Calculated properties

According to PW91, TiCo4Al8 [I4/mmm] has a mean atomic volume of 13.6 A^3/atom. According to r²SCAN+rVV10, MgGe3Zn2O6 [P3m1] has a mean atomic volume of 14.7 A^3/atom. According to GGA-PBEsol, wurtzite AlSb [P63mc] has a mean atomic volume of 29.3 A^3/atom. As measured, AlSb (F-43m) has a volume of 28.86 Å³/atom (diffraction). According to MACE-MPA-0 (machine-learned potential), Mn2NdSi2 [I4/mmm, No. 139] has a mean atomic volume of 16.8 A^3/atom. As measured, Mn2NdSi2 (I4/mmm) has a volume of 16.99 Å³/atom (diffraction). According to SevenNet-l3i5+D3(BJ) (machine-learned potential), AlLa2O6Sc [R-3, No. 148] has a mean atomic volume of 12.1 A^3/atom. According to PET-OMat-S (machine-learned potential), ordered Ga1.5Al0.5NP [P3m1, No. 156] (+2% biaxial strain in the (11-20) plane) has a mean atomic volume of 16.5 A^3/atom. According to r²SCAN+SOC, Lu2O3 [R3m, No. 160] has a mean atomic volume of 14.1 A^3/atom. In the lab, Lu2O3 (I213) shows a volume of 14.02 Å³/atom (diffraction). According to GGA-PBE, MgZnO2 [Pmn21] has a mean atomic volume of 12.3 A^3/atom. According to r²SCAN, Ga3Te2S [P3m1] (P3m1 order with 33% unlike pairs) has a mean atomic volume of 22.7 A^3/atom. According to r²SCAN, GaN [P63/mmc, No. 194] has a mean atomic volume of 9.6 A^3/atom. When GaN (P63mc) is measured, the volume is 11.52 Å³/atom (diffraction). At the PET-OMat-S (machine-learned potential) level, CHf2N3Ti2 [R3m, No. 160] shows a mean atomic volume of 10.9 A^3/atom. At the SevenNet-l3i5 (machine-learned potential) level, CuAu-I ordered In0.5Ga0.5As [P-4m2, No. 115] (+0.75% biaxial strain in the (001) plane) shows a mean atomic volume of 26.9 A^3/atom.